DFT results

| crystal | symmetry | case | theory | result | lab value |
|---|---|---|---|---|---|
| Sr3GeSe | P3m1 | - | HSE06@PBE | calculated minimum direct energy gap 1.180 eV | - |
| In2AlBN4 | Cm | - | PBE | conduction-band effective mass 0.14 m_0 | - |
| LiLaSnP2 | Pmmm | - | PET-OMat-S (machine-learned potential) | volume 21.3 Å³ per atom | - |
| zinc-blende CuBr | - | - | PBEsol | volume 21.8 Å³ per atom | volume = 23.03 Å³/atom (diffraction) |
| Ge<sub>3</sub>Si | P3m1 | - | PBE | volume 23.0 Å³ per atom | - |
| L21 Co<sub>2</sub>MnGa | - | at 12 GPa | MACE-MPA-0 (machine-learned potential) | volume 11.1 Å³ per atom | - |
| La<sub>2</sub>ScAlO<sub>6</sub> | C2/m | -1.5% biaxial strain in the (100) plane | HSE06 | calculated bandgap energy 5.66 eV | - |
| Sn<sub>2</sub>Pb<sub>3</sub>Si<sub>3</sub> | Cm | - | r²SCAN | density 6.307 g/cm³; average nearest-neighbour interatomic distance 2.604 Å; lattice constant a 15.00 Å; b-axis length 4.366 Å; lattice parameter c 7.688 Å; conventional unit cell angle β 99.43 deg | - |
| NaGeNO | Pca21 | +4.5% shear strain between [001] and [010] | r²SCAN | calculated bandgap energy 3.49 eV | - |
| GaAlN<sub>2</sub> | P3m1 | P3m1 order with 38% unlike pairs | optB86b-vdW | calculated bandgap energy 2.75 eV | - |
| GeSi<sub>8</sub>C<sub>3</sub> | Cm | - | rev-vdW-DF2 | volume 16.2 Å³ per atom | - |
| Hf<sub>2</sub>ZrSnO<sub>8</sub> | Pm | - | PBEsol | density 8.346 g/cm³; average nearest-neighbour interatomic distance 2.049 Å; lattice constant a 5.417 Å; b-axis length 3.449 Å; lattice parameter c 7.589 Å; conventional unit cell angle β 102.8 deg | - |
| BiFeO<sub>3</sub> | R3c | spins ferromagnetic | PBE | DOS within ~0.2 eV of E<sub>F</sub> 0.598 states/eV per atom; electron spin polarization in an energy window around E<sub>F</sub> -64.30 %; largest local spin magnetic moment μ<sub>spin</sub> 2.817 μB | BiFeO3 (R3c): ordered moment = 3.8 μB (for Fe, approximate) |
| Ti<sub>3</sub>ZrSi<sub>4</sub> | Pmmm | - | PET-OMAD-S (machine-learned potential) | frequency of the lowest Γ-point optical mode (negative values denote imaginary frequencies) -42.70 1/cm | - |
| cubic perovskite KPbBr<sub>3</sub> | - | - | r²SCAN | ΔE<sub>f</sub> -1.46 eV per atom | - |
| InGaAlAs3 | P3m1 | - | PET-OMat-S (machine-learned potential) | C44 28.56 GPa; ν<sub>VRH</sub> 0.262; estimated Vickers hardness (empirical correlation) 4.858 GPa; v<sub>L</sub> (polycrystal) 4.597 km s⁻¹; transverse sound velocity v<sub>t</sub> of the polycrystalline aggregate 2.612 km s⁻¹; elastic Debye temperature θ<sub>D</sub> 293.3 K | - |